r2SCAN meta-GGA run on Co5(PO4)3 [No. 5] finished: formation energy = -1.70 eV/atom
r2SCAN meta-GGA run on YPt2Al [No. 194] finished: formation energy = -1.27 eV/atom
r2SCAN meta-GGA run on LiSrSF [P4/nmm] finished: formation energy = -2.78 eV/atom
DFT (PBE) run on Ta7CoGe2 [No. 36] finished: formation energy = -0.15 eV/atom
r2SCAN meta-GGA run on Nd2O2Se [No. 164] finished: formation energy = -3.32 eV/atom
r2SCAN meta-GGA run on SrPd3O4 [Pm-3n] finished: formation energy = -1.31 eV/atom
r2SCAN meta-GGA run on Cs2SmSc2SbO8 [No. 2] finished: formation energy = -2.78 eV/atom
r²SCAN+rVV10 run on AgTaCl7 [No. 2] finished: formation energy = -1.26 eV/atom
r2SCAN meta-GGA run on KBeAs [No. 194] finished: formation energy = -0.54 eV/atom
r2SCAN meta-GGA run on Li2AlF5 [No. 2] finished: formation energy = -3.50 eV/atom
DFT (PBE) run on zinc-blende GaN [F-43m] finished: formation energy = -0.44 eV/atom [lab value: GaN (P63mc): formation enthalpy -130 kJ/mol (a quantity whose measured values have been debated)]
DFT (PBE) run on RhSnS [P21/c] finished: formation energy = -0.48 eV/atom
r2SCAN meta-GGA run on SrYbGa4H4 [No. 164] finished: formation energy = -0.48 eV/atom
r²SCAN+U run on MnFe4O8 [No. 12] finished: formation energy = -1.65 eV/atom
r2SCAN meta-GGA run on LiBO2 [No. 92] finished: formation energy = -2.53 eV/atom [lab value: LiBO2 (P21/c): formation enthalpy -1032.2 kJ/mol (298.15 K)]
r²SCANh run on Rb2LiYP2 [No. 115] finished: formation energy = -0.96 eV/atom